First-principles data

* BaSr2O3 [P-3m1], P3m1 ordered phase, 17% dissimilar pairs: DFT (PBEsol) atomic volume 18.1 Å³ per atom
* HfZrGe2O8 [I-4]: HSE06@PBE computed smallest direct gap 6.033 eV
* cuprite (red copper oxide): DFT (PBEsol) G_H 5.65 GPa, modulus of elasticity (Hill average) 16.72 GPa, single-crystal elastic constant C11 140.1 GPa, single-crystal elastic constant C12 125.2 GPa, single-crystal elastic constant C44 4.70 GPa; vs experiment: shear modulus = 10.35 GPa (Cu2O type, Hill average from single-crystal elastic constants, ultrasonic pulse), Young's modulus = 30.12 GPa (cuprite), C11 = 121 GPa (cuprite, simple cubic, quoted earlier experiment), C12 = 105 GPa (cuprite, simple cubic, quoted earlier experiment), C44 = 10.9 GPa (4 K, ultrasonic pulse echo)
* YSc2Al2N5 [R-3m]: MACE-MPA-0 (machine-learned potential) single-crystal elastic constant C44 121.1 GPa, Poisson's ratio (Voigt–Reuss–Hill average) 0.248, polycrystalline longitudinal elastic wave velocity v_l 8.924 km/s, speed of sound (shear waves, polycrystal) 5.165 km/s, elastic Debye temperature θ_D 769.9 K
* Pb4Te3Se [Pm-3m], using the Ba4Te3Se cell parameters: DFT (PBEsol) mean nearest-neighbor separation 3.431 angstrom, average distance from the Pb site to its 6 nearest neighbors 3.431 angstrom
* VNi3Si4 [Pm]: MACE-MPA-0 (machine-learned potential) E_f -0.40 eV per atom
* Ti2CoCu [P4/mmm]: SevenNet-0 (machine-learned potential) (remark: without LO-TO splitting) highest optical phonon frequency at Γ 224 1/cm
* In3Al2N2Sb3 [Imm2]: PET-OMAD-S (machine-learned potential) G_H 16.90 GPa, modulus of elasticity (Hill average) 47.10 GPa, Poisson's ratio (Voigt–Reuss–Hill average) 0.393, polycrystalline longitudinal elastic wave velocity v_l 4.074 km/s, speed of sound (shear waves, polycrystal) 1.709 km/s, elastic Debye temperature θ_D 203.2 K
* InGaAlP3 [Cm], at 1 GPa: PBEsol+D3(BJ) hole eff. mass (directional harmonic avg.) 0.266 m₀
* 2H-tantalum disulphide: r2SCAN meta-GGA D(E) averaged from about 0.2 eV below to about 0.2 eV above E_F 0.723 states/eV per atom
* Zr3Sc [Pm-3m]: r2SCAN meta-GGA atomic volume 23.5 Å³ per atom
* Rb2KNbO8 [I-42m]: r2SCAN meta-GGA atomic volume 16.0 Å³ per atom
* Pd2Ni3 [Immm], spins ferromagnetic: DFT (PBE) D(E) averaged from about 0.4 eV below to about 0.4 eV above E_F 1.498 states/eV per atom, spin polarization near E_F -66.83 %, maximum site-projected spin moment 0.827 μB
* PtSeTe [P3m1]: optB88-vdW E_f -0.33 eV per atom
* HgIn [R-3m], ε_biax = -0.75% in the (0001) plane: PET-OMAD-S (machine-learned potential) strain energy per atom 0.351 meV atom⁻¹, mean in-plane normal stress in the tension-positive convention -0.315 GPa
* Mg3Cu3As4 [P-43m], ε_biax = +2% in the (001) plane: PET-OMat-S (machine-learned potential) atomic volume 20.6 Å³ per atom
* Sc2CaZrO6 [R3]: rigid-ion Morse (force field) (remark: without LO-TO splitting) highest optical phonon frequency at Γ 766 1/cm
* Sr2ZrSnO6 [Pmm2]: SevenNet-l3i5 (machine-learned potential) bulk modulus B 134 GPa
* Ba2YCu3O8 [P4/mmm], at p = 2 GPa: r2SCAN meta-GGA ΔV/V_0 -1.206 %
* mercury indium selenide (HgIn2Se4) [I-4]: r2SCAN meta-GGA computed smallest direct gap 1.040 eV; vs experiment: band gap = 1.58 eV (experimental column of Table 2)
* A15 vanadium-gallium, ε_biax = +1% in the (001) plane: PET-OMat-S (machine-learned potential) atomic volume 13.8 Å³ per atom
* SnHfSiO6 [P2]: PBE0@PBE computed smallest direct gap 5.888 eV
* Mn3Ir2Pt3 [Ibam]: DFT (PBE) atomic volume 14.3 Å³ per atom
* La2Ru3Pt3B4 [P6/mmm], ε_biax = -2% in the (10-10) plane: DFT (PBEsol) lattice constant c 5.762 angstrom, density 12.41 g/cc, mean nearest-neighbor separation 2.276 angstrom, shortest La–neighbor distance in the first coordination shell 2.797 angstrom, maximum first-shell La–neighbour separation r_max 3.382 angstrom, strain along the (10-10) plane normal 2.150 %